Simulation summary

## 51R-carborundum
Vashishta (force field) results
atomic volume: 10.3 Å^3/atom
measured: volume = 10.34 Å³/atom (51-layer polytype, diffraction)

## Ca2ZrTiO6 in No. 25
MACE-MPA-0+D3(BJ) (machine-learned potential) results
enthalpy of formation: -3.33 eV/atom

## rhombohedral lead zirconium oxide in No. 160
LDA results
total-energy difference E − E_Pm-3m: -34.86 meV/atom

## InBSF4 in No. 216
PBEsol results
enthalpy of formation: -1.87 eV/atom

## SnSi7 in No. 6, +1.5% (100) biaxial strain, out-of-plane dimension fixed
PET-OMat-S (machine-learned potential) results
lowest Γ-point phonon frequency excluding acoustic modes (imaginary reported as negative): 64.98 cm⁻¹

## CuAu-ordered Ga2PAs
PBEsol results
C44: 58.11 GPa
Poisson's ratio (Voigt–Reuss–Hill average): 0.256
hardness (Vickers, empirical estimate): 6.932 GPa
longitudinal wave velocity of the polycrystalline aggregate: 5.468 km/s
shear sound speed (polycrystalline): 3.133 km/s
Debye temperature derived from elastic moduli: 371.1 K

## zirconium titanate in No. 115, 2.5 GPa
PET-OMat-S (machine-learned potential) results
atomic volume: 10.7 Å^3/atom

## Zr3Al in No. 223
PBE results
density of electronic states g(E) within roughly 0.2 eV on either side of the Fermi level: 1.114 states/eV per atom

## BaSrHfTiO6 in P4/nmm, -0.75% biaxial strain in the (001) plane
PBEsol results
E(ε) − E(0): 2.001 meV/atom
direction-averaged in-plane stress σ_ip (positive for tension): -3.023 GPa

## stannite Cu2CdSiTe4 in No. 121
SevenNet-0+D3(BJ) (machine-learned potential) results
remark: without LO-TO splitting
highest phonon wavenumber at q = 0 (without LO–TO splitting): 322 cm⁻¹

## NiAl7 in C2/m, -2.25% biaxial strain in the (001) plane
r2SCAN results
remark: doubtful: the k-mesh, or the interpolation on it, may be too coarse
density of electronic states g(E) within roughly 0.2 eV on either side of the Fermi level: 0.370 states/eV per atom

## InSc2AlN4 in No. 156
PBE results
average electron effective mass: 0.30 m0